Task: estimate the PBEsol result for Mn3NiN (No. 221).
Answer: formation energy from the elements -0.2 eV atom⁻¹

Q: What does HSE06@PBE give for WMoTe4 (P-3m1) (+1.5% biaxial strain in the (0001) plane, other dimensions held)?
A: The calculated E_gap is 1.1 eV.

Task: estimate the PBEsol result for ordered Ge0.4Si0.6 (No. 12) (under biaxial strain of +2.4% in the (001) plane).
Answer: ⟨σ_∥⟩ (tension positive) 3.595 GPa

Task: estimate the PBE result for Mo2N (No. 166).
Answer: DOS within ~0.2 eV of E_F 0.586 states/eV per atom and Fermi velocity averaged over the Fermi surface 3.975 10⁵ m/s

Task: estimate the PBE result for InAlO3 (No. 161) (under biaxial strain of +0.5% in the (10-10) plane).
Answer: cell volume per atom 11 Å³ per atom

Q: What does PBEsol give for Au2In3Sn (No. 160) (uniaxial strain ∥ [1-100]: +1.5%)?
A: The DOS within ~0.2 eV of E_F is 0.356 states/eV per atom, the strain energy per atom is 0.876 meV per atom and the uniaxial stress (+ tensile, − compressive) is 0.753 GPa.

Task: estimate the PBEsol result for ZnCr2O4 (I41/amd) (+0.75% biaxial strain in the (001) plane).
Answer: hole effective mass m_h* harmonically averaged over directions 2.360 m_e, largest on-site spin moment 2.699 μ_B, strain energy per atom 0.771 meV per atom and ⟨σ_∥⟩ (tension positive) 1.903 GPa

Task: estimate the PBE+U result for perovskite KNiF3 (Pm-3m).
Answer: cell volume per atom 13 Å³ per atom

Q: What does PBEsol give for AgTlSe2 (No. 160)?
A: The cell volume per atom is 28 Å³ per atom.
When AgTlSe2 (P-31m) is measured, the volume is 28.01 Å³/atom (diffraction).

Task: estimate the PET-OMat-S (machine-learned potential) result for Cs2SnI6 double perovskite (uniaxial strain ∥ [111]: -2%) (remark: without LO-TO splitting).
Answer: highest-frequency Γ mode without LO–TO splitting 150 1/cm

Q: What does MACE-MPA-0 (machine-learned potential) give for CsCl-type TiRu (under biaxial strain of +1.2% in the (111) plane) (remark: without LO-TO splitting)?
A: The highest-frequency Γ mode without LO–TO splitting is 212 1/cm.

Task: estimate the LDA (VWN) result for Nb2WCN2 (I4mm).
Answer: DOS within ~0.2 eV of E_F 0.432 states/eV per atom

Task: estimate the MACE-MPA-0 (machine-learned potential) result for ordered Sn0.5Ge0.5O2 (No. 65).
Answer: cell volume per atom 11 Å³ per atom

Task: estimate the PBE result for ordered ZnS0.5Se0.5 (No. 156) (under biaxial strain of -1.5% in the (0001) plane).
Answer: lattice strain Δd/d_0 of the (0001) planes 0.859 %

Q: What does PBEsol give for ordered NbS1.5Se0.5 (No. 156) (under 1.5 GPa pressure)?
A: The calculated E_gap is 0.0 eV.

Task: estimate the r²SCAN result for Ba2AlNbO6 (Fm-3m) (remark: doubtful).
Answer: average electron effective mass 1.10 m_e

Q: What does PBE+D4 give for LiPF6 (No. 148) (under biaxial strain of +2% in the (0001) plane)?
A: The strain energy per atom is 0.012 meV per atom and the ⟨σ_∥⟩ (tension positive) is 0.628 GPa.

Task: estimate the HSE06@PBE result for MgAl2S4 (No. 62) (under biaxial strain of +2.25% in the (010) plane).
Answer: calculated E_gap 3.9 eV
In the lab, unstrained MgAl2S4 (Pnma) shows a band gap of 4.33 eV (single crystal, 13 K, optical absorption).

Q: What does PBE give for BaPbSn2O6 (No. 123) (-3% uniaxial deformation along [110], cell otherwise fixed)?
A: The calculated smallest direct gap is 1.658 eV.

Task: estimate the PBEsol result for Mg2SeS (P4/mmm).
Answer: calculated density 3.519 g cm⁻³, ⟨d_NN⟩ 2.659 angstrom, lattice constant a 3.764 angstrom, length of lattice vector c 5.317 angstrom and mean distance d_avg of the 6 nearest atoms from the Mg site 2.660 angstrom

Task: estimate the HSEsol result for SrMnSbF (No. 129) (under biaxial strain of +1.5% in the (001) plane).
Answer: calculated smallest direct gap 1.654 eV and largest on-site spin moment 4.288 μ_B

Q: What does SevenNet-0 (machine-learned potential) give for 1T-ZrTe2 (No. 164) (remark: doubtful: it includes the strain energy of another functional's geometry)?
A: The formation energy from the elements is -0.9 eV atom⁻¹.
In experiments on it, the formation enthalpy is -294.1 kJ/mol, or -1.016 eV/atom (powder, 298.15 K, fluorine combustion calorimetry).

Q: What does PBEsol+U give for a sheet of Mn2Cl3Br3?
A: The net magnetic moment μ is 1.0 μB per atom.

Q: What does PBEsol give for SiGe2N4 (I-42d) (remark: without LO-TO splitting)?
A: The highest-frequency Γ mode without LO–TO splitting is 893 1/cm.